Formula & Symmetry & Case & Theory & Remark & Volume [Å^3/atom] & measured \\
\hline
NiPtTe₁₀ & C2/m, no. 12 & - & SOGGA & - & 27 & - \\
C49 titanium disilicide & Cmcm, no. 63 & +3% axial strain in the [001] direction & r2SCAN+D3(BJ)-ATM & - & 14 & unstrained TiSi2 (Fddd): volume = 14.14 Å³/atom (diffraction) \\
Ta₇Cr & Cmmm, no. 65 & - & GGA-PBEsol & - & 17 & - \\
Cd₃S₂Te & Imm2, no. 44 & - & r²SCAN & - & 28 & - \\
Ca2ScTaO6 & Fm-3m & - & GGA-PBEsol & - & 13 & - \\
Ga₃AlAs₂Bi₂ & Cmm2, no. 35 & - & vdW-DF-cx & - & 27 & - \\
CaZr₂TeO₈ & Cmmm, no. 65 & biaxially strained by -3% in the (001) plane & GGA-PBEsol & - & 12 & - \\
Cd₄SSe₂Te & R3m, no. 160 & - & rev-vdW-DF2 & - & 30 & - \\
PtS2O8 & C2/m & - & r2SCAN+D3(BJ) & doubtful: it relaxed to a cell whose proportions differ from the given one's by over 8% & 13 & - \\
BaBiO₃ (barium bismuthate) & R3, no. 146 & - & MACE-MPA-0 (machine-learned potential) & - & 19 & BaBiO3 (C2/m): volume = 16.42 Å³/atom (diffraction) \\
Cs5AgCl4 & I4/mmm & -1.6% uniaxial strain along [001] & PBEsol+D3(BJ) & - & 40 & - \\
ScAlN2 & P4/mmm & +3.6% biaxial strain in the (001) plane & PET-MAD-S 1.6+D3(BJ) (machine-learned potential) & - & 10 & - \\
HfNi & P4/nmm, no. 129 & - & HSE & - & 16 & - \\
Cu₃NbSe₂Te₂ & Cmm2, no. 35 & - & PET-OMAD-S (machine-learned potential) & - & 24 & - \\
HfTiNb₈ & Cmmm, no. 65 & biaxially strained by +3% in the (010) plane & r²SCAN & - & 19 & - \\
ZnCdSe2 & P4/mmm & - & HSEsol & - & 20 & - \\
Ga₂GeTe & I-42d, no. 122 & - & MS-PBEl & - & 27 & - \\
BaCu₂AsP & I4mm, no. 107 & - & PET-OMAD-S (machine-learned potential) & - & 19 & - \\
V₂O₅ (vanadia) & P-1, no. 2 & at a pressure of 3 GPa & HSE & - & 12 & V2O5 (Pmmn) at ambient pressure: volume = 12.80 Å³/atom (292 K, diffraction) \\
AlBAs₂ & P-4m2, no. 115 & biaxially strained by -1% in the (001) plane & r²SCAN & - & 18 & - \\
CsLiSe & P4/nmm, no. 129 & - & GGA-PBEsol & - & 28 & - \\
BaSrMgB₂S₆ & Cm, no. 8 & - & r²SCAN & - & 22 & - \\
VCr3B2 & Fmm2 & - & r²SCAN & - & 10 & - \\
Ru₄Ni₃PdP₄ & P-43m, no. 215 & - & GGA-PBEsol & - & 13 & - \\
PdCu3 & I4/mmm & - & EAM (force field) & - & 13 & PdCu3 (P4/mmm): volume = 12.50 Å³/atom (diffraction) \\
Ga4TeS3 & P3m1 & -1.5% biaxial strain in the (0001) plane & vdW-DF2 & - & 26 & - \\
In₂GaSbAs₂ & Imm2, no. 44 & - & optB88-vdW & - & 30 & - \\
WC-type molybdenum monocarbide & - & biaxially strained by +1% in the (0001) plane & r2SCAN+rVV10 & - & 11 & - \\
Cs₂SrSnCl₆ & Fm-3m, no. 225 & - & PET-MAD-S 1.6 (machine-learned potential) & - & 36 & - \\
Al₈Cu₃Ir & P422, no. 89 & - & PET-OMAD-S (machine-learned potential) & - & 15 & - \\
half-Heusler TiPtGe & F-43m & at 15 GPa & SevenNet-l3i5 (machine-learned potential) & - & 16 & - \\
Cr₂FeAl & Pmmm, no. 47 & biaxially strained by -2.4% in the (001) plane & SCAN+rVV10 & doubtful & 12 & - \\